Calculated properties

1. USn (R-3m, rhombohedral), uniaxial [0001] strain of +2.4%: WC electronic density of states near the Fermi level (within about 0.2 eV) 2.179 states/eV per atom, ⟨vF⟩ 2.406 10⁵ m/s, spin polarization near the Fermi level 53.27 %, largest atomic spin magnetic moment 1.757 Bohr magnetons
2. ClF (P2_1/c, monoclinic): HSE06+D3(BJ) computed electronic band gap 3.85 eV
3. M'-LuTaO4, under biaxial strain of -2% in the (100) plane: mBJ computed minimum vertical band gap 5.495 eV
4. ScAl3C3 (P6_3/mmc, hexagonal): SCAN+rVV10 (remark: doubtful: it includes the strain energy of another functional's geometry) E_f -0.54 eV atom⁻¹
5. LaPd4Zn (Cmmm, orthorhombic): HSE electronic density of states near the Fermi level (within about 0.2 eV) 0.251 states/eV per atom
6. Nb3S4Se2 (P3m1, trigonal), lattice parameters set to Re3S4Se2 values: r²SCAN+D3(BJ) average nearest-neighbor distance 2.491 Å, average Nb-site bond length (6 nearest neighbors) 2.492 Å
7. MgV2ZrO6 (R3, rhombohedral), magnetic moments reversed on every other (0001) plane: HSE largest atomic spin magnetic moment 1.811 Bohr magnetons
8. Ti2CN (C2/m, monoclinic), uniaxial [100] strain of -1.5%: GFN1-xTB (tight binding) elastic strain energy 2.030 meV per atom, σ (uniaxial, tension positive) -4.974 GPa
9. Nb3Ir (Pm-3n), -0.5% uniaxial strain along [111]: r²SCAN electronic density of states near the Fermi level (within about 0.2 eV) 0.602 states/eV per atom, elastic strain energy 0.359 meV per atom, σ (uniaxial, tension positive) -1.151 GPa
10. Ba3V2O8 (R-3m): evGW@r²SCAN computed electronic band gap 7.21 eV [expt.: band gap 3.8 eV (powder, diffuse reflectance)]
11. TeOI2 (Pmmn): r²SCAN+D3(BJ) computed minimum vertical band gap 1.823 eV
12. CsCrS2 (Immm, orthorhombic), FM: GGA-PBEsol magnetic moment 0.11 μB per atom